PdNi (space group C2/m)
functional: MACE-MPA-0 (machine-learned potential)
Hill-averaged shear modulus GH: 58.95 GPa
Young's modulus E in the Hill approximation: 158.6 GPa
νH: 0.345
longitudinal sound velocity vl (polycrystalline): 4.918 km/s
S-wave velocity of the polycrystalline material: 2.390 km/s
Debye characteristic temperature from elastic data: 337.6 K

Cu2HgBr4 (space group I-42m, tetragonal)
functional: GFN1-xTB (tight binding)
Hill-averaged shear modulus GH: 7.44 GPa
Young's modulus E in the Hill approximation: 19.19 GPa
stiffness matrix element C11: 20.28 GPa
stiffness matrix element C12: 11.68 GPa
stiffness matrix element C13: 12.22 GPa

Pd2Si (space group Fm-3m, cubic)
functional: PET-OMat-S (machine-learned potential)
Hill-averaged shear modulus GH: 35.00 GPa
Young's modulus E in the Hill approximation: 97.73 GPa
stiffness matrix element C11: 194.7 GPa
stiffness matrix element C12: 137.9 GPa
stiffness matrix element C44: 40.23 GPa
νH: 0.396

WRuIr2O8 (space group Cmmm, orthorhombic)
functional: PET-OMat-S (machine-learned potential)
Hill-averaged shear modulus GH: 96.33 GPa
Young's modulus E in the Hill approximation: 256.4 GPa
νH: 0.331
longitudinal sound velocity vl (polycrystalline): 6.207 km/s
S-wave velocity of the polycrystalline material: 3.122 km/s
Debye characteristic temperature from elastic data: 466.4 K

zinc blende CdSe
functional: r2SCAN meta-GGA
Hill-averaged shear modulus GH: 15.08 GPa
Young's modulus E in the Hill approximation: 41.26 GPa
stiffness matrix element C11: 63.09 GPa
stiffness matrix element C12: 46.42 GPa
stiffness matrix element C44: 22.42 GPa
observed: CdSe (F-43m): Young's modulus 53 GPa (film, on GaSb (211)B substrate, nanoindentation); CdSe (P63mc): shear modulus 15.3 GPa

GaAlN2 (space group P3m1)
functional: MACE-MPA-0+D3(BJ) (machine-learned potential)
Hill-averaged shear modulus GH: 106.8 GPa
Young's modulus E in the Hill approximation: 267.2 GPa
stiffness matrix element C11: 335.9 GPa
stiffness matrix element C12: 125.1 GPa
stiffness matrix element C13: 78.48 GPa
stiffness matrix element C33: 371.1 GPa

EuPdRuAs2 (space group P4/nmm, tetragonal)
functional: MACE-MPA-0 (machine-learned potential)
Hill-averaged shear modulus GH: 40.28 GPa
Young's modulus E in the Hill approximation: 107.3 GPa
stiffness matrix element C11: 145.8 GPa
stiffness matrix element C12: 84.65 GPa
stiffness matrix element C13: 87.28 GPa
stiffness matrix element C33: 144.0 GPa

Ru3Pt (space group Pm-3m, cubic)
functional: PET-OMat-S (machine-learned potential)
Hill-averaged shear modulus GH: 180.1 GPa
Young's modulus E in the Hill approximation: 446.1 GPa
stiffness matrix element C11: 461.4 GPa
stiffness matrix element C12: 196.0 GPa
stiffness matrix element C44: 221.0 GPa
νH: 0.239

ScInN2 (space group P4/mmm, tetragonal)
functional: GGA-PBEsol
Hill-averaged shear modulus GH: 120.8 GPa
Young's modulus E in the Hill approximation: 300.1 GPa
stiffness matrix element C11: 381.6 GPa
stiffness matrix element C12: 83.43 GPa
stiffness matrix element C13: 127.1 GPa

Cd4Mn2Se3Te3 (space group Pm, monoclinic)
functional: PET-OMat-S+D3(BJ) (machine-learned potential)
Hill-averaged shear modulus GH: 11.88 GPa
Young's modulus E in the Hill approximation: 32.72 GPa

Mn6IrAu (space group P-6m2, hexagonal)
functional: MACE-MPA-0 (machine-learned potential)
Hill-averaged shear modulus GH: 68.21 GPa
Young's modulus E in the Hill approximation: 133.1 GPa
stiffness matrix element C11: 172.5 GPa
stiffness matrix element C12: 14.90 GPa
stiffness matrix element C13: -30.01 GPa
stiffness matrix element C33: 137.2 GPa

SrFe2PbO6 (space group P4/mmm, tetragonal)
functional: MACE-MPA-0 (machine-learned potential)
Hill-averaged shear modulus GH: 74.92 GPa
Young's modulus E in the Hill approximation: 195.1 GPa
stiffness matrix element C11: 246.5 GPa
stiffness matrix element C12: 118.6 GPa
stiffness matrix element C13: 127.2 GPa
stiffness matrix element C33: 240.9 GPa

zinc blende GaP
functional: PBE+D3
Hill-averaged shear modulus GH: 51.46 GPa
Young's modulus E in the Hill approximation: 126.9 GPa
stiffness matrix element C11: 126.9 GPa
stiffness matrix element C12: 55.57 GPa
stiffness matrix element C44: 65.81 GPa
observed: shear modulus 56.5 GPa, Young's modulus 142 GPa, C11 140.5 GPa (quoted from Yogurtcu et al. 1981), C12 63 GPa (zincblende), C44 71.6 GPa (293 K)

Sn2CGe (space group P3m1, trigonal)
functional: PET-OMat-S (machine-learned potential)
Hill-averaged shear modulus GH: 26.41 GPa
Young's modulus E in the Hill approximation: 69.39 GPa
stiffness matrix element C11: 91.22 GPa
stiffness matrix element C12: 42.76 GPa
stiffness matrix element C13: 43.55 GPa
stiffness matrix element C33: 121.2 GPa

Zr2InSi (space group P6_3/mmc, hexagonal)
functional: MACE-MPA-0 (machine-learned potential)
Hill-averaged shear modulus GH: 42.69 GPa
Young's modulus E in the Hill approximation: 111.5 GPa
stiffness matrix element C11: 120.0 GPa
stiffness matrix element C12: 70.42 GPa
stiffness matrix element C13: 82.07 GPa
stiffness matrix element C33: 175.7 GPa

Zr2SSe3 (space group P3m1)
functional: GFN1-xTB (tight binding)
remark: doubtful: it relaxed to a cell whose proportions differ from the given one's by over 8%
Hill-averaged shear modulus GH: 16.03 GPa
Young's modulus E in the Hill approximation: 42.64 GPa
stiffness matrix element C11: 90.58 GPa
stiffness matrix element C12: 28.14 GPa
stiffness matrix element C13: 23.90 GPa

NaLaTi2O6 (space group P4/mmm, tetragonal)
functional: SevenNet-0 (machine-learned potential)
Hill-averaged shear modulus GH: 83.52 GPa
Young's modulus E in the Hill approximation: 215.8 GPa
stiffness matrix element C11: 302.1 GPa
stiffness matrix element C12: 94.47 GPa
stiffness matrix element C13: 117.6 GPa
stiffness matrix element C33: 295.0 GPa

MgFe2B2 (space group I4/mmm, tetragonal)
functional: PET-OMat-S (machine-learned potential)
remark: not the ground state
Hill-averaged shear modulus GH: 87.18 GPa
Young's modulus E in the Hill approximation: 225.5 GPa
stiffness matrix element C11: 257.0 GPa
stiffness matrix element C12: 192.1 GPa
stiffness matrix element C13: 97.45 GPa
stiffness matrix element C33: 349.8 GPa

YScAlN3 (space group P3m1)
functional: GGA-PBEsol
Hill-averaged shear modulus GH: 122.4 GPa
Young's modulus E in the Hill approximation: 305.8 GPa
stiffness matrix element C11: 371.8 GPa
stiffness matrix element C12: 131.5 GPa
stiffness matrix element C13: 97.79 GPa

Mn6CuZnN2 (space group P4/mmm)
functional: SevenNet-0 (machine-learned potential)
Hill-averaged shear modulus GH: 50.46 GPa
Young's modulus E in the Hill approximation: 132.2 GPa
stiffness matrix element C11: 196.6 GPa
stiffness matrix element C12: 74.54 GPa
stiffness matrix element C13: 71.51 GPa
stiffness matrix element C33: 214.1 GPa

Hf3ZrN4 (space group C2/m)
functional: PET-OMat-S (machine-learned potential)
Hill-averaged shear modulus GH: 134.4 GPa
Young's modulus E in the Hill approximation: 341.7 GPa
νH: 0.272
longitudinal sound velocity vl (polycrystalline): 5.967 km/s
S-wave velocity of the polycrystalline material: 3.341 km/s
Debye characteristic temperature from elastic data: 486.7 K

WSeTe (space group P-6m2, hexagonal)
functional: PBE+D3(BJ)
Hill-averaged shear modulus GH: 44.39 GPa
Young's modulus E in the Hill approximation: 104.6 GPa
stiffness matrix element C11: 173.9 GPa
stiffness matrix element C12: 29.83 GPa
stiffness matrix element C13: 14.70 GPa

Ti3Ta3C4N2 (space group P4mm)
functional: PET-OMat-S (machine-learned potential)
Hill-averaged shear modulus GH: 167.2 GPa
Young's modulus E in the Hill approximation: 419.3 GPa
stiffness matrix element C11: 501.6 GPa
stiffness matrix element C12: 218.0 GPa
stiffness matrix element C13: 136.0 GPa
stiffness matrix element C33: 573.7 GPa

B1 InN
functional: r2SCAN+SOC
Hill-averaged shear modulus GH: 109.6 GPa
Young's modulus E in the Hill approximation: 274.7 GPa
stiffness matrix element C11: 292.7 GPa
stiffness matrix element C12: 132.3 GPa
stiffness matrix element C44: 135.0 GPa

cubic VFeSb, in the unit cell of NbFeSb
functional: PET-OMat-S (machine-learned potential)
Hill-averaged shear modulus GH: 42.94 GPa
Young's modulus E in the Hill approximation: 112.6 GPa
stiffness matrix element C11: 203.5 GPa
stiffness matrix element C12: 47.60 GPa
stiffness matrix element C44: 28.14 GPa
νH: 0.311

Rb2Te (space group Fm-3m, cubic), in the unit cell of K2Te
functional: DFT-LDA
Hill-averaged shear modulus GH: 4.13 GPa
Young's modulus E in the Hill approximation: 11.76 GPa
stiffness matrix element C11: 32.01 GPa
stiffness matrix element C12: 22.59 GPa
stiffness matrix element C44: 3.78 GPa

wurtzite BeSe (space group P63mc)
functional: SevenNet-0 (machine-learned potential)
Hill-averaged shear modulus GH: 37.45 GPa
Young's modulus E in the Hill approximation: 94.83 GPa
stiffness matrix element C11: 118.9 GPa
stiffness matrix element C12: 45.63 GPa
stiffness matrix element C13: 35.89 GPa
stiffness matrix element C33: 135.3 GPa

NiIn2SnO6 (space group P-6m2, hexagonal)
functional: PET-OMat-S (machine-learned potential)
Hill-averaged shear modulus GH: 20.98 GPa
Young's modulus E in the Hill approximation: 60.15 GPa
stiffness matrix element C11: 181.1 GPa
stiffness matrix element C12: 176.0 GPa
stiffness matrix element C13: 107.4 GPa
stiffness matrix element C33: 213.8 GPa

PtCo3SnS2 (space group R-3m, rhombohedral)
functional: PET-OMat-S (machine-learned potential)
Hill-averaged shear modulus GH: 48.19 GPa
Young's modulus E in the Hill approximation: 124.6 GPa
stiffness matrix element C11: 150.7 GPa
stiffness matrix element C12: 52.21 GPa
stiffness matrix element C13: 76.99 GPa
stiffness matrix element C33: 211.4 GPa

AuCu3-type MgPd3
functional: PET-OMat-S (machine-learned potential)
Hill-averaged shear modulus GH: 30.36 GPa
Young's modulus E in the Hill approximation: 84.34 GPa
stiffness matrix element C11: 139.0 GPa
stiffness matrix element C12: 120.3 GPa
stiffness matrix element C44: 62.99 GPa

NbCrP8 (space group C2)
functional: PET-OMat-S (machine-learned potential)
Hill-averaged shear modulus GH: 71.20 GPa
Young's modulus E in the Hill approximation: 176.4 GPa

rock salt PbSe (space group Fm-3m, cubic)
functional: GGA-PBE
Hill-averaged shear modulus GH: 27.48 GPa
Young's modulus E in the Hill approximation: 69.01 GPa
stiffness matrix element C11: 116.6 GPa
stiffness matrix element C12: 12.27 GPa
stiffness matrix element C44: 17.36 GPa
νH: 0.256
observed: shear modulus 25.4 GPa, Young's modulus 65.2 GPa (300 K, ultrasonic pulse-echo), C11 123.7 GPa (rock salt, 298 K), C12 19.3 GPa (300 K), C44 16.42 GPa (rock salt, 195.8 K), Poisson's ratio 0.29 (rock salt, ultrasonic sound velocity)